Computed values

1. C38H40Cl6N6O2S2 in P-1, P = 2 GPa: DFT (LDA) mean atomic volume 9 Å³ per atom [experiment: C38H40Cl6N6O2S2 (P-1) at ambient pressure: volume = 11.05 Å³/atom (173 K, diffraction)]
2. Ba2Nb5O9 in P4/mmm, +0.75% isotropic strain within the (100) plane: DFT (r2SCAN) density of states within about 0.4 eV of the Fermi energy 0.178 states/eV per atom, elastic strain energy 1.911 meV/atom, average in-plane stress (σ_xx + σ_yy)/2 (tensile > 0) 2.998 GPa
3. CaNaAuGeS4 in C2, (010) biaxial strain, ε_∥ = -4.5%, ε_⊥ = 0: mBEEF conduction-band effective mass 0.56 m_0
4. niobium disulphide (NbS2) in R-3m: GFN1-xTB (tight binding) mean atomic volume 16 Å³ per atom
5. In5GaAs3Sb3 in Pmm2, (100) biaxial strain, ε_∥ = +1.5%, ε_⊥ = 0: DFT (r2SCAN) (remark: doubtful) absorption index k at 589 nm 1.373
6. Mn2Co3Pt4Ni3 in P2/m, +4.5% isotropic strain within the (001) plane: MGGAC total magnetic moment per atom 1.5 Bohr magnetons per atom
7. tetragonal cesium superoxide in I4/mmm, -1.2% isotropic strain within the (001) plane: DFT (r2SCAN) (remark: doubtful: the average over energy may be far from the value at the Fermi level itself, and can even change the other way) density of states within about 0.2 eV of the Fermi energy 2.295 states/eV per atom
8. Au5In in P-62m: DFT (r2SCAN) density of states within about 0.2 eV of the Fermi energy 0.286 states/eV per atom
9. In6NSb2PAs2 in Cm: DFT (PBEsol) calculated E_gap 0.0 eV
10. Ca5Ag4Al in P4/mmm: DFT (r2SCAN) bulk modulus K 41 GPa
11. CuPtF6 in P-1: DFT (PBEsol) G_VRH 15.07 GPa, VRH Young's modulus 39.75 GPa, largest on-site spin moment 0.656 μB, ν (Hill average) 0.319, polycrystalline longitudinal sound velocity 3.003 km/s, transverse elastic wave velocity in the polycrystal 1.548 km/s
12. LaLiIn in P63/mmc: DFT (r2SCAN) density of states within about 0.2 eV of the Fermi energy 0.821 states/eV per atom
13. C6H8N2Te2 in P2_1/c, P = 4.5 GPa: r2SCAN+D3(BJ) density of states within about 0.4 eV of the Fermi energy 0.088 states/eV per atom
14. Ru3Cu2Al5 in P2/m: DFT (r2SCAN) density of states within about 0.2 eV of the Fermi energy 0.243 states/eV per atom
15. Ga5N4P in I-4m2, +1% biaxial strain in the (001) plane: DFT (PBEsol) density of states within about 0.2 eV of the Fermi energy 0.047 states/eV per atom, elastic strain energy 1.464 meV/atom, average in-plane stress (σ_xx + σ_yy)/2 (tensile > 0) 1.990 GPa
16. Hf4Pd2AgAu5 in I4mm, ordered, space group I4mm, 10% unlike pairs: DFT (r2SCAN) mean atomic volume 18 Å³ per atom
17. ZrNbCu2Sn4 in Cm, P = 8 GPa: hybrid DFT (HSE06) density of states within about 0.4 eV of the Fermi energy 0.234 states/eV per atom
18. Rb2MgGeS4 in I-42m: DFT (PBEsol) conduction-band effective mass 0.74 m_0
19. Sc3GaAl4N8 in Cm, -1% isotropic strain within the (010) plane: GW (G₀W₀@r2SCAN) calculated direct band gap 4.522 eV
20. AgCd2GaO4 in Aem2: DFT (r2SCAN) ρ 6.444 g/cm3, mean nearest-neighbour (NN) spacing 1.994 Å, cell length a 6.895 Å, unit-cell parameter b 6.854 Å, c-axis lattice parameter 10.17 Å
21. NbCo2Pt in P4/mmm: DFT (r2SCAN) elastic modulus C12 185.4 GPa, elastic modulus C13 171.8 GPa, elastic modulus C33 348.8 GPa, elastic modulus C44 172.5 GPa, largest on-site spin moment 0.803 μB, ν (Hill average) 0.261
22. scheelite SrWO4 in I41/a, +1.5% uniaxial strain along [110]: optB88-vdW mean atomic volume 15 Å³ per atom
23. Cu6BiSbSe8 in Amm2, (001) biaxial strain, ε_∥ = +3.6%, ε_⊥ = 0: DFT (r2SCAN) average in-plane stress (σ_xx + σ_yy)/2 (tensile > 0) 3.960 GPa
24. In2AlP2As in Cm: MACE-MPA-0 (machine-learned potential) lowest zone-center optical phonon frequency (negative if imaginary) 69.44 cm^-1